First-principles data

According to PET-OMat-S (machine-learned potential), tetragonal ScRuGa<sub>5</sub> (P4/mmm, no. 123) has a lowest optical phonon at the zone centre (negative if imaginary) of 84.80 cm⁻¹.

According to PBEsol, monoclinic Cd<sub>3</sub>STe<sub>2</sub> (Cm, no. 8) has a volume of 30.8 Å³ per atom.

According to OFR2, MoGeSi (C2/m) has a density of states within about 0.2 eV of the Fermi level of 0.111 states/eV per atom.

According to PBEsol, rhombohedral ZrTiN<sub>2</sub> (R-3m, no. 166) has a volume of 10.6 Å³ per atom.

At the PBEsol+U+SOC level, tetragonal Li<sub>2</sub>MnSnSe<sub>4</sub> (I-4, no. 82) (+1.5% isotropic strain within the (001) plane) shows a largest spin moment on one atom of 4.569 μB and a largest orbital moment on one atom, in size of 0.006 μB.

According to r²SCAN, CsCuC2 (P4/mmm) (remark: without LO-TO splitting) has a top optical phonon of 1984 cm⁻¹. As measured, CsCuC2 (P42/mmc) has a highest zone-centre phonon of 1945 cm⁻¹ (powder, Raman).

According to PBEsol, Ag2AlF5 (Immm) has a bulk modulus of 73 GPa.

According to MS-B86bl, trigonal CaIr<sub>2</sub>O<sub>6</sub> (P-31m, no. 162) (in the BaIr<sub>2</sub>O<sub>6</sub> lattice) has a net moment of 0.23 μB per atom.